First-principles data

In experiments on unstrained BAs (cubic (zinc blende), F-43m), the band gap is 1.82 eV (single crystal, 300 K, UV-visible absorption). At the PBE0@PBE level, cubic BAs (F-43m) (+2.4% biaxial strain in the (001) plane, other dimensions held) shows a theoretical E_gap of 2.1 eV.
At the DFT (PBEsol) level, trigonal Cu2Al3 (P-3m1) (biaxially strained by -1% in the (0001) plane) shows a theoretical E_gap of 0.0 eV.
At the DFT (PBEsol) level, rhombohedral NaAs3 (R-3m) shows a theoretical E_gap of 0.0 eV.
According to DFT (PBEsol), cubic Ba4SeO3 (Pm-3m) has a theoretical E_gap of 1.8 eV.
At the HSEsol level, cubic Rb4IBr3 (Pm-3m) shows a theoretical E_gap of 5.1 eV.
Experimentally, AlAs (F-43m) at ambient pressure has a band gap of 2.2 eV (0 K). At the GW (G0W0@PBEsol) level, B3 aluminum arsenide (pressurized to 1 GPa) shows a theoretical E_gap of 2.0 eV.
Measurements on WTe2 (1T' monolayer, Pmn21) find a band gap of 0.06 eV (monolayer, film, doped, ARPES). According to HSE06@PBE, rhombohedral tungsten telluride (WTe2) (R3m) has a theoretical E_gap of 1.2 eV.
At the WC level, GeSnC2 (P-4m2) shows a theoretical E_gap of 1.3 eV.